DFT results

Formula & Symmetry & System & Functional & Remark & Result & measured \\
\hline
Pd$_3$Si$_5$Ti & Imm2 & - & mBEEF & - & heat of formation -0.3 eV atom⁻¹ & - \\
AgCu & P4/mmm & under uniaxial strain of -2% in the [100] direction & BEEF-vdW & doubtful: the k-mesh, or the interpolation on it, may be too coarse & average DOS within approximately ±0.2 eV of the Fermi level 0.297 states/eV per atom & - \\
CuGe$_6$Pt$_3$ & R$\bar{3}$m & +3% uniaxial deformation along [0001], cell otherwise fixed & r²SCAN & - & nearest-neighbor distance averaged over all atoms 2.584 angstrom; shortest bond length from Pt to its first coordination sphere 2.532 angstrom; longest Pt–neighbour distance in the first coordination sphere 2.741 angstrom & - \\
MgS$_4$Ta$_2$ & Imm2 & P = 4 GPa & SG4 & doubtful: the gap is so narrow that the bands may be crossed or inverted & theoretical minimum direct energy gap 0.374 eV & - \\
Al5PSb4 & I-4 & at 3 GPa & GGA-PBEsol & - & average volume per atom 26 Å³/atom & - \\
TiAuB & P-3m1 & - & r²SCAN & - & heat of formation -0.7 eV atom⁻¹ & - \\
Cu$_2$FePd$_8$ & C2/m & (001) plane strained biaxially by -2% & GGA-PBEsol & - & average volume per atom 14 Å³/atom & - \\
BaBiMgO$_6$Ta & F$\bar{4}$3m & - & BEEF-vdW & without LO-TO splitting & highest Γ-point phonon frequency 785 cm-1 & - \\
YInOSe₂ & No. 129 & - & HSE & - & theoretical band gap E$_g$ 1.7 eV & - \\
C$_2$H$_9$N$_4$Te$_4$P & Cc & - & rVV10 & - & average distance from the Te site to the atoms in its nearest-neighbour shell 2.263 angstrom & - \\
C$_{20}$H$_8$N$_2$S$_4$ & P2$_1$ & P = 4.5 GPa & r²SCAN+D3(BJ) & - & average volume per atom 10 Å³/atom & C20H8N2S4 (P21) at ambient pressure: volume 12.16 Å³/atom (298 K, diffraction) \\
Ag$_4$Cl$_5$Cu & R3m & - & MACE-MPA-0 (machine-learned potential) & - & bulk modulus K 31 GPa & - \\